DFT results

At the r2SCAN meta-GGA level, Ga5AlP4As2 (space group Cm) shows a calculated band-gap energy of 1.8 eV.
At the DFT-LDA level, GaAl4P5 (space group Imm2) (remark: without LO-TO splitting) shows a highest optical phonon frequency at Γ of 452 cm^-1.
According to DFT (PBE), La2PbSnO6 (space group R-3) (remark: without LO-TO splitting) has a highest optical phonon frequency at Γ of 565 cm^-1.
According to DFT (PBEsol), Sr3HfSnO7 (space group I4mm) (+1.5% biaxial strain in the (001) plane) has a volume of 15 A^3/atom.
According to DFT (PBE), Ti2SiGe (space group P2/m) (-3.6% uniaxial deformation along [100], cell otherwise fixed) (remark: without LO-TO splitting) has a highest optical phonon frequency at Γ of 355 cm^-1.
According to vdW-DF-cx, Cr2AgTe4 (space group Fd-3m) (-1% biaxial strain in the (001) plane) has a total magnetic moment per atom of 0.8 μB/atom.
According to LAK, barium nickel fluoride (space group Cmc21) (-0.75% strain applied along the [100] axis) (remark: doubtful) has an electron effective mass m* of 1.93 m₀.
At the DFT (PBE) level, TiScO3 (space group R3c) (remark: doubtful: it includes the strain energy of another functional's geometry) shows a formation energy from the elements of -3.1 eV/atom.
According to DFT (PBE), titania-II (space group Pbcn) ((010) plane strained biaxially by -3%) has a calculated band-gap energy of 2.6 eV. Measurements on TiO2 (Pbcn) find an optical gap of 3.18 eV (nanostructure, roughly, taken as an indirect gap, at an unstated temperature, by EELS and diffuse reflectance, on a nanocrystalline powder).
According to LAK, CoRu (space group Cmme) (using the CoFe cell parameters) has a total magnetic moment per atom of 1.6 μB/atom.
At the DFT (PBE) level, ScInGaN3 (space group P3m1) (+1.5% strain applied along the [1-100] axis) (remark: doubtful) shows an average ε_∞ of 7.591 and a n_∞ (orientational average) of 2.755.
At the GFN1-xTB (tight binding) level, Ga4PAs2Sb (space group Pmm2) shows a lowest optical-branch frequency at the BZ center (negative for an imaginary mode) of 38.54 cm^-1.
According to GFN1-xTB (tight binding), W3MoSe7Te (space group P3m1) (+2% strain applied along the [1-100] axis) has a volume of 19 A^3/atom.
At the DFT (PBEsol) level, cubic strontium titanium oxide (under 6 GPa pressure) shows a cell parameter a of 3.857 Å, a theoretical density of 5.311 g/cc, an average distance from each atom to its closest neighbor of 2.088 Å, a min. Ti–1NN distance of 1.928 Å, a longest center-to-vertex distance in the Ti coordination polyhedron of 1.928 Å and a volume change of -2.986 %. Experimentally, SrTiO3 (Pm-3m) at ambient pressure has a density of 5.13 g/cm³ (specific gravity). Experimentally, SrTiO3 (cubic perovskite, Pm-3m) at ambient pressure has a = 3.905 Å (single crystal, XRD).
According to DFT (PBEsol), YCoAgB2 (space group I-4m2) has a formation energy from the elements of -0.1 eV/atom.
At the PET-OMAD-S (machine-learned potential) level, molybdenum phosphide (space group P-6m2) (+1.6% strain applied along the [0001] axis) shows a strain energy of 3.013 meV/atom and a uniaxial normal stress (compression negative) of 4.314 GPa.
At the r2SCAN+rVV10 level, V2SiN2S2 (space group P-6m2) ((0001) plane strained biaxially by -0.8%) shows a volume of 11 A^3/atom.
According to GW (G0W0 from PBE), BaAl2HfO6 (space group R32) (under 12 GPa pressure) has a calculated direct gap E_g,dir of 4.837 eV.
According to MACE-MPA-0 (machine-learned potential), β-quartz silicon dioxide ((10-10) plane strained biaxially by -1.5%) has a volume of 14 A^3/atom. Experiment gives unstrained SiO2 (P6222) a volume of 13.23 Å³/atom (diffraction).
According to MACE-MPA-0 (machine-learned potential), BaPbSn2O6 (space group P4/mmm) has a shear modulus (VRH average) of 79.00 GPa, a polycrystalline Young's modulus (Hill) of 198.8 GPa, an elastic stiffness constant C11 of 241.8 GPa, an elastic stiffness constant C12 of 85.84 GPa, an elastic stiffness constant C13 of 82.44 GPa and an elastic stiffness constant C33 of 248.2 GPa.
According to DFT (PBE), Lu4Co7Sn6 (space group Im-3m) has a total magnetic moment per atom of 0.0 μB/atom.
At the WC level, scandium chromite (space group P4mm) (under 3 GPa pressure) shows a calculated band-gap energy of 0.0 eV.
At the PBE+U level, K2Fe3TiF12 (space group C2/m) shows a volume of 17 A^3/atom.
At the HSE06@PBE level, B4 magnesia shows a calculated direct gap E_g,dir of 5.057 eV. When MgO (Fm-3m) is measured, the band gap is 7.77 eV (reflectance).